Task: estimate the r2SCAN+U result for K2O4Pu in I4/mmm, No. 139.
Answer: volume 17.4 Å^3/atom

Q: What does DFT (r2SCAN) give for CaLa2N6Ta2 in I4/mmm, No. 139?
A: The volume is 14.8 Å^3/atom.

Q: What does DFT (r2SCAN) give for B2BeCaO5 in P21/c, No. 14?
A: The volume is 9.1 Å^3/atom.
When it is measured, the volume is 9.16 Å³/atom (diffraction).

Task: estimate the r2SCAN+rVV10 result for Rb3S4Sb in Pnma, No. 62.
Answer: volume 32.0 Å^3/atom
Experimentally, it has a volume of 32.73 Å³/atom (diffraction).

Task: estimate the DFT (r2SCAN) result for AlHfMn8Zr2 in P3m1, No. 156.
Answer: volume 15.6 Å^3/atom

Q: What does r2SCAN+rVV10 give for Co3AuSb12 in R-3?
A: The volume is 24.3 Å^3/atom.

Q: What does DFT (r2SCAN) give for CsRh5S8 in C2/m, No. 12?
A: The volume is 19.1 Å^3/atom.

Task: estimate the DFT (r2SCAN) result for Co5La12Sb in Immm, No. 71.
Answer: volume 28.2 Å^3/atom

Q: What does DFT (r2SCAN) give for GaScSi in C2/m, No. 12?
A: The volume is 16.9 Å^3/atom.

Task: estimate the DFT (r2SCAN) result for Au5Sr3 in Cmcm, No. 63.
Answer: volume 26.3 Å^3/atom

Q: What does r2SCAN+rVV10 give for 4H-Br2Cd?
A: The volume is 28.7 Å^3/atom.

Task: estimate the DFT (r2SCAN) result for K2Dy4Cu4S9 in C2/m.
Answer: volume 21.1 Å^3/atom
Experiment gives K2Dy4Cu4S9 (C2/m) a volume of 21.20 Å³/atom (diffraction).

Task: estimate the DFT (r2SCAN) result for AgCa2 in P-62m, No. 189.
Answer: volume 30.6 Å^3/atom

Task: estimate the r2SCAN+rVV10 result for C20H8N2S4 in P21/c.
Answer: volume 11.4 Å^3/atom
Measurements on it find a volume of 11.75 Å³/atom (173 K, diffraction).

Task: estimate the DFT (r2SCAN) result for SrNi2Bi2 in P21/m.
Answer: volume 22.6 Å^3/atom

Q: What does DFT (r2SCAN) give for GeS4Yb2 in P21/m, No. 11?
A: The volume is 22.3 Å^3/atom.

Task: estimate the DFT (r2SCAN) result for Cu5GePt4 in P-1, No. 2.
Answer: volume 13.4 Å^3/atom

Task: estimate the DFT (r2SCAN) result for CuGa2LiS4 in I-4, No. 82.
Answer: volume 19.1 Å^3/atom

Task: estimate the DFT (r2SCAN) result for MnPd3Sn in C2/c, No. 15.
Answer: volume 16.0 Å^3/atom

Task: estimate the DFT (r2SCAN) result for bct Sn in I4/mmm.
Answer: volume 27.2 Å^3/atom
Experiment gives it a volume of 29.51 Å³/atom (diffraction).

Task: estimate the DFT (r2SCAN) result for CSc5Se2 in Pbam, No. 55.
Answer: volume 18.6 Å^3/atom

Task: estimate the DFT (r2SCAN) result for HfZrAu2Ge4 in P4mm.
Answer: volume 18.0 Å^3/atom

Q: What does DFT (r2SCAN) give for Mo2Nb3Ti2 in C2/m, No. 12?
A: The volume is 16.9 Å^3/atom.

Q: What does DFT (r2SCAN) give for CoGe4La2Ni in Amm2, No. 38?
A: The volume is 19.4 Å^3/atom.